At the HSE06 level, orthorhombic Ag5 Te4 Y1 (Immm) shows a computed minimum direct energy gap of 0.73 eV, a computed band gap including spin-orbit coupling of 0.62 eV and a computed smallest same-k valence-to-conduction gap with SOC of 0.62 eV. According to HSE06, MgUF6 (Fm-3m) has a computed minimum direct energy gap of 3.61 eV. At the HSE06 level, monoclinic Cl2 Ni1 O6 Se2 Sr2 (P2_1/c) shows a computed minimum direct energy gap of 5.00 eV. According to HSE06, monoclinic K2TeBr6 (P21/c) has a computed minimum direct energy gap of 3.02 eV, a computed band gap including spin-orbit coupling of 2.58 eV and a computed smallest same-k valence-to-conduction gap with SOC of 2.70 eV. Experiment gives it an optical gap of 2.17 eV (optical). At the r²SCAN level, orthorhombic K2 O3 S1 U1 (Immm) shows a computed minimum direct energy gap of 2.04 eV and a computed band gap including spin-orbit coupling of 1.50 eV. At the r2SCAN+rVV10 level, Cs2As3 (Fmmm) shows a computed minimum direct energy gap of 0.66 eV. At the r²SCAN level, monoclinic Al4 Lu2 O15 Sr6 (C2) shows a computed minimum direct energy gap of 4.82 eV. At the HSE06 level, monoclinic C10H8Cl2N2O2 (Cc) shows a computed minimum direct energy gap of 4.40 eV and a computed band gap including spin-orbit coupling of 4.38 eV. According to GW (G0W0 from r2SCAN), trigonal Se1 Te1 Zn2 (P3m1) has a computed minimum direct energy gap of 1.85 eV, a quasiparticle residue at the top of the valence band of 0.79, a CBM quasiparticle weight Z of 0.80, a computed band gap including spin-orbit coupling of 1.59 eV and a computed smallest same-k valence-to-conduction gap with SOC of 1.59 eV. Experiment gives ZnSe0.5Te0.5 (alloy, F-43m) a band gap of 2.3 eV. At the HSE06 level, triclinic C15H12O5 (P-1) shows a computed minimum direct energy gap of 3.27 eV and a computed band gap including spin-orbit coupling of 3.24 eV. According to r2SCAN+rVV10, Rb2Ac2PaSe6 (C2/m) has a computed minimum direct energy gap of 0.97 eV and a computed band gap including spin-orbit coupling of 0.77 eV. At the HSE06 level, SrCa2HgF8 (Pmmm) shows a computed minimum direct energy gap of 5.29 eV, a computed band gap including spin-orbit coupling of 5.10 eV and a computed smallest same-k valence-to-conduction gap with SOC of 5.10 eV.